ordered Sc₀.₂₅Al₀.₇₅N (P3m1, no. 156) was studied in HSE06, where its calculated electronic band gap equals 4.6 eV. K5As4 (P1) was studied in r2SCAN+rVV10, where its calculated electronic band gap equals 0.0 eV. CsC₄Bi₂Se (P2/m, no. 10) was studied in r2SCAN, where its calculated electronic band gap equals 0.0 eV. ordered Ge₀.₁₂₅Si₀.₈₇₅ (P4̄3m, no. 215) was studied in r2SCAN, where its calculated electronic band gap equals 0.6 eV. Within HSE06, LiGeSi3As4 (C2/m) is found to have a calculated electronic band gap of 1.2 eV. Within HSE06, Eu2MoO6 (C2/c) is found to have a calculated electronic band gap of 2.1 eV. Within QSGW, ordered Mg₀.₅Cd₀.₅As₂ (F222, no. 22) is found to have a calculated electronic band gap of 1.8 eV. Within HSE06, Tl₂HfO₃ (Cmc2₁, no. 36) is found to have a calculated electronic band gap of 2.9 eV. BaTiN₂ (P3₁21, no. 152) was studied in HSE06, where its calculated electronic band gap equals 2.5 eV. Within r2SCAN, Mg₂VB₅ (Cmcm, no. 63) is found to have a calculated electronic band gap of 0.0 eV. Within HSE06, H2TeO4 (P21/c) is found to have a calculated electronic band gap of 3.7 eV. Within HSE06, Hf₃TiSi₄O₁₆ (P4̄m2, no. 115) is found to have a calculated electronic band gap of 4.2 eV. PaVO₅ (Pbcm, no. 57) was studied in PBEsol, where its calculated electronic band gap equals 1.6 eV. AgBiS₂ (C2/c, no. 15) was studied in r2SCAN+rVV10, where its calculated electronic band gap equals 1.0 eV. Experiment gives AgBiS2 (alloy, Fm-3m) a band gap of 0.79 eV (photothermal deflection spectroscopy). CsPrMgTe3 (Cmcm) was studied in r2SCAN+rVV10 (remark: 4f levels left out), where its calculated electronic band gap equals 1.9 eV. monoclinic AgO (start: HSE06) was studied in GW (G0W0 from HSE06), where its calculated electronic band gap equals 1.0 eV. In the lab, it shows a band gap of 1.1 eV (upper end of a quoted experimental range). Al8C3N4 (Cm) was studied in HSE06, where its calculated electronic band gap equals 2.3 eV. Within HSE06, Zn₂SnSiN₄ (Pc, no. 7) is found to have a calculated electronic band gap of 2.9 eV. Within HSE06, GeO2 (I4/m) is found to have a calculated electronic band gap of 4.4 eV. Experimentally, GeO2 (rutile, P42/mnm) has a band gap of 4.68 eV. TeSe₄ (Cc, no. 9) was studied in HSE06, where its calculated electronic band gap equals 1.2 eV. Experimentally, Te0.2Se0.8 (alloy, P3121) has a band gap of 1.53 eV (film, transmittance and reflectance). Within DD-r2SCANH with spin-orbit coupling, KNb3O8 (P21/m) is found to have a calculated electronic band gap of 5.1 eV. Experimentally, KNb3O8 (Cmcm) has an optical gap of 3.7 eV (at an unstated temperature, on a powder). Within HSE06, RaBa(O₂)₂ (P4/nmm, no. 129) is found to have a calculated electronic band gap of 3.9 eV. Within PBEsol, BaSc4Ti22Tc24 (P4/mmm) is found to have a calculated electronic band gap of 0.0 eV. Ac6WO12 (R-3) was studied in HSE06, where its calculated electronic band gap equals 4.4 eV.